Simulation summary

| Crystal | Space group | Case | Functional | Result | lab value |
|---|---|---|---|---|---|
| gold | - | - | r²SCAN | density of states within about 0.2 eV of the Fermi level 0.271 states/eV per atom; mean Fermi velocity 14.21 10⁵ m/s; shear modulus (Hill average) 18.74 GPa; Young's modulus (Hill average) 54.06 GPa; elastic constant C11 170.3 GPa; elastic constant C12 148.0 GPa | shear modulus 27 GPa (approximate value), Young's modulus 78 GPa (293 K), C11 186 GPa (fcc), C12 163 GPa (single crystal, 300 K) |
| Ta₂NbSi₆ | No. 21 | (001) biaxial strain, ε = +1.5% | r²SCAN | density of states within about 0.2 eV of the Fermi level 0.322 states/eV per atom; energy relative to the unstrained cell 8.243 meV/atom; mean in-plane stress, positive in tension 5.969 GPa | - |
| Ni₂GeSi | No. 4 | - | vdW-DF-cx | density of states within about 0.2 eV of the Fermi level 0.357 states/eV per atom | - |
| PtNi₃Cu₂Al₄ | No. 156 | (101̄0) biaxial strain, ε = +1% | PBE | density of states within about 0.2 eV of the Fermi level 0.521 states/eV per atom | - |
| FeCu | No. 166 | - | PBE | density of states within about 0.2 eV of the Fermi level 0.875 states/eV per atom; mean Fermi velocity 3.712 10⁵ m/s; spin polarisation near the Fermi level -41.40 %; largest spin moment on one atom 2.327 μB | Fe0.5Cu0.5 (alloy, Fm-3m): ordered moment 2.35 μB (for Fe, low-temperature saturation magnetization) |
| AlCu | P-6m2 | on the lattice of TiCu | LDA (VWN) | density of states within about 0.2 eV of the Fermi level 0.291 states/eV per atom; mean Fermi velocity 9.423 10⁵ m/s | - |
| PdNi₃Si₄ | No. 6 | -1% [001] uniaxial strain | PBEsol | density of states within about 0.2 eV of the Fermi level 0.275 states/eV per atom; energy relative to the unstrained cell 0.566 meV/atom; uniaxial stress, positive in tension -1.515 GPa | - |
| Zr2CoCu | Pm | -1.5% uniaxial strain along [001] | PBE | density of states within about 0.2 eV of the Fermi level 0.868 states/eV per atom; mean Fermi velocity 2.322 10⁵ m/s | - |